formula	space group	method	formation energy per atom [eV/atom]	experiment
Mg₆SbPN₂	I4/mmm	r2SCAN	-0.8	-
BaB₂O₄	P2₁/c	r2SCAN	-2.9	-
CoTe2	P-3m1	PBEsol	-0.2	CoTe2 (Pnnm): formation enthalpy -19.5 kcal/mol (measured at 603-723 K, corrected to 298 K with estimated heat capacity change, emf cell)
KRbSiF₆	F4̄3m	r2SCAN	-3.4	-
perovskite ZnNaF₃	-	r2SCAN	-2.8	formation enthalpy -1341 kJ/mol, or -2.779 eV/atom (powder, 298 K, quantitative DTA of the reaction NaF + ZnF2)
K4BeAs2	R-3m	r2SCAN	-0.6	-
CoBaLiH₆	Cm	r2SCAN	-0.4	-
cubic RbGeBr3	Pm-3m	r2SCAN	-1.2	-
LiN	Immm	r2SCAN+rVV10	-0.4	-
SrMg2N2	P63/mmc	r2SCAN+rVV10	-0.9	-
Ga₂HgTe₄	P4̄2c	r2SCAN	-0.4	-
BaCaCu2Si2	P-3m1	r2SCAN	-0.4	-
SnCl4	P-43m	rev-vdW-DF2	-1.1	-
antiperovskite Sc3AlC	Pm-3m	r2SCAN	-0.7	-
MoLi₃NaO₅	Cc	r2SCAN+rVV10	-2.2	-
Mo₂InRbO₈	P3̄	r2SCAN+rVV10	-2.1	-
Sn₇In	P4̄3m	r2SCAN	0.0	-
monoclinic TbO₂H	-	r2SCAN+rVV10	-2.9	-
VK₂F₇	Cmme	r2SCAN+rVV10	-3.1	-
SbBr₃	R3̄	r2SCAN+rVV10	-0.7	SbBr3 (phase not stated): formation enthalpy -59.9 kcal/mol (298 K)
NaRuAs	P4/nmm	r2SCAN	-0.5	-
MoTiP₂	P6̄m2	r2SCAN	-1.0	-
AgNa₂As	Cmcm	r2SCAN+rVV10	-0.4	-
K2RhC6Sb2	P-3m1	r2SCAN+rVV10	-0.2	-